Computed values

r²SCAN+U run on UO3 in P63/mmc, no spin finished: bulk modulus = 172 GPa
DFT (r2SCAN) run on KPd2SiTe4 in I-42m finished: bulk modulus = 41 GPa
DFT (r2SCAN) run on Y₂AlGe₂ in Immm finished: bulk modulus = 85 GPa
DFT (r2SCAN) run on EuIr₂ in P6₃/mmc finished: bulk modulus = 184 GPa
r²SCAN+rVV10 run on monoclinic Gd2O3 in C2/m finished: bulk modulus = 149 GPa; vs experiment: bulk modulus 114 GPa (powder, sonic resonance)
DFT (r2SCAN) run on 2H delafossite cuprous chromite finished: bulk modulus = 173 GPa; vs experiment: CuCrO2 (3-layer polytype, R-3m): bulk modulus 156 GPa (powder, synchrotron XRD in diamond anvil cell)
DFT (PBE) run on Y2MgMnO6 in P21/c finished: bulk modulus = 164 GPa
DFT (r2SCAN) run on Li₂BC in P3m1 finished: bulk modulus = 88 GPa